First-principles data

We ran r2SCAN+rVV10 on CsYCdSe3 in Cmcm and found that its electron effective mass m* is 0.60 m0.
We ran r2SCAN+rVV10 on RbMgInBr4 in P21/m and found that its V_zz at the Rb nucleus is -2.18 ×10²¹ V/m², its Rb-site field-gradient asymmetry parameter is 0.25, its modulus of the rubidium nuclear quadrupole coupling e²Qq/h is 7.05 MHz, its highest zero-field quadrupole resonance frequency of the Rb nuclei is 3.56 MHz, its V_zz at the Mg nucleus is -0.22 ×10²¹ V/m² and its Mg-site field-gradient asymmetry parameter is 0.30.
When Fe2I5Br in P1 is calculated with r2SCAN+U+rVV10, the average Bader volume per Fe atom is 14.1 Å^3, the average Bader volume per I atom is 47.2 Å^3 and the average Bader volume per Br atom is 41.2 Å^3.
Measurements on GeS (orthorhombic layered, Pnma) find a hole mass of 2.44 m_e (along c, 77 K, ARPES). We ran r2SCAN+rVV10 on GeS in R3m and found that its hole effective mass in the ab plane is 0.35 m0 and its hole effective mass along c is 0.94 m0.